DFT results

formula  symmetry  case  method  remark  result  experiment
In2AgSn  P4/mmm  -  GGA-PBE  -  computed band gap 0.00 eV  -
Ba10InAl10Bi  Pmm2  +1.6% biaxial strain in the (001) plane  GGA-PBE  -  computed band gap 0.00 eV  -
tin magnesium oxide Sn<sub>3</sub>MgO<sub>4</sub>  Amm2  under biaxial strain of +0.8% in the (001) plane  PBE+D3(BJ)  -  a 3.937 Å; lattice parameter b 7.607 Å; cell length c 9.338 Å; volumetric mass density 5.277 g/cm3; avg. NN distance r<sub>NN</sub> 2.119 Å; minimum first-shell coordination distance d<sub>min</sub> of O 2.005 Å  -
Fe-Cu-In-Al compound Fe<sub>2</sub>Cu<sub>2</sub>InAl  P-6m2  -  PET-OMat-S (machine-learned potential)  -  lowest optical-branch frequency at the BZ center (negative for an imaginary mode) -64.92 cm^-1  -
hafnium zirconium sulfide HfZr<sub>2</sub>S<sub>6</sub>  P-3m1  -  HSE06@PBE  -  computed minimum direct band gap 2.680 eV  -
TlAsS<sub>2</sub>  R-3m  -  GGA-PBEsol  -  mean atomic volume 21.9 Å^3/atom  TlAsS2 (P21/c): volume = 25.73 Å³/atom (diffraction)
MoTiNa2O6  No. 123  -  revPBE  doubtful  DOS near E<sub>F</sub> (about ±0.2 eV) 0.082 states/eV per atom  -
Ti4CN3  C2/m  +1.6% uniaxial strain along [100]  DFT-LDA  -  mean atomic volume 9.4 Å^3/atom  -
mercury zinc selenide HgZnSe<sub>2</sub>  P3m1  -  SevenNet-0 (machine-learned potential)  -  bulk elastic modulus 48 GPa  -
cobalt nickel silicide CoNiSi<sub>4</sub>  C2/m  shear strain of +6.75% between the [010] and [001] directions  GGA-PBEsol  -  DOS near E<sub>F</sub> (about ±0.4 eV) 0.189 states/eV per atom; E<sub>strained</sub> − E<sub>unstrained</sub> 16.23 meV per atom; stress in shear 6.032 GPa  -
Bi<sub>3</sub>SbTe<sub>6</sub>  Pm  -  r²SCAN+D3(BJ)  -  a 7.565 Å; lattice parameter b 4.363 Å; cell length c 10.74 Å; volumetric mass density 7.293 g/cm3; avg. NN distance r<sub>NN</sub> 3.059 Å; conventional unit cell angle β 103.5 deg  -
HfW<sub>2</sub>CN<sub>2</sub>  P3m1  6 GPa  GGA-PBEsol  -  mean atomic volume 10.4 Å^3/atom  -
Cd<sub>2</sub>STe  P3m1  under biaxial strain of +1% in the (0001) plane  PET-OMat-S (machine-learned potential)  -  lowest optical-branch frequency at the BZ center (negative for an imaginary mode) 32.38 cm^-1  -
Ti-Ta-Co compound TiTa<sub>2</sub>Co<sub>9</sub>  P4/mmm  10 GPa  EAM (force field)  -  mean atomic volume 11.9 Å^3/atom  -
WMo<sub>3</sub>SSe<sub>7</sub>  -  2D sheet, both in-plane lattice constants changed by -2%  GGA-PBE  doubtful  electron affinity 3.81 eV  -
wurtzite indium antimonide  P6<sub>3</sub>mc  under biaxial strain of -0.5% in the (0001) plane  GGA-PBEsol  -  E<sub>strained</sub> − E<sub>unstrained</sub> 0.506 meV per atom; mean biaxial stress (tension positive) -0.470 GPa  -